DFT results

The (010) surface of Al4P3As (Cm) (7.8 Å film) was studied in PBE0@PBE, where its ionisation energy equals 6.47 eV.
Cs substituting for K in KBiF6 (Ia-3) (1 in 4) was studied in PET-MAD-S 1.6+D3(BJ) (machine-learned potential), where its substitution energy equals 0.07 eV.
K2RbCl3 (I4/mmm) was studied in DFT (PBEsol), where its lattice parameter along the a axis equals 4.499 angstrom, its lattice parameter c equals 19.04 angstrom, its ρ equals 2.327 g/cc, its average nearest-neighbor distance equals 3.128 angstrom and its min. internuclear distance equals 3.101 angstrom.
A (110) slab of gray tin (tin) (7.1-Å-thick slab passivated with hydrogen) was studied in DFT (r2SCAN), where its CBM depth below vacuum equals 3.74 eV.
The point defect B_{Si} in MgZnSiO4 (Imma, No. 74) (substituted fraction x = 1/8) was studied in PET-OMat-S (machine-learned potential), where its substitution energy equals 2.61 eV.
Within optB86b-vdW, the NaCl-type rubidium hydride (110) surface (d_slab = 16.8 Å) is found to have a theoretical energy band gap of 1.92 eV. In the lab, bulk RbH (Fm-3m) shows an optical gap of 4.91 eV (at an unstated temperature, by optical transmission).
Within DFT (r2SCAN), the TiMoN (100) surface (I-4m2, No. 119) (d_slab = 8.5 Å) is found to have a work function Φ of 3.74 eV.
The point defect Hf_{La} in LaN3O6 (R3m, No. 160) (substituted fraction x = 1/5) was studied in DFT (PBEsol), where its largest atomic spin magnetic moment equals 0.037 μ_B.
Within PET-OMat-S (machine-learned potential), TaGeSi (C2) is found to have a V/N of 15.6 A^3/atom.
Within DFT (PBEsol), Al2NP (R-3m, No. 166) (remark: without LO-TO splitting) is found to have a highest Γ-point phonon frequency of 491 cm^-1.
Within DFT (r2SCAN), Bi2Sb2S3TeSe2 (Cm, No. 8) is found to have an average electron effective mass of 0.18 m₀.
IrMoO5 (Amm2, No. 38) was studied in DFT (PBEsol), where its lattice parameter along the a axis equals 3.748 angstrom, its unit-cell parameter b equals 3.900 angstrom, its lattice parameter c equals 12.32 angstrom, its ρ equals 6.792 g/cc, its average nearest-neighbor distance equals 1.880 angstrom and its min. internuclear distance equals 1.776 angstrom.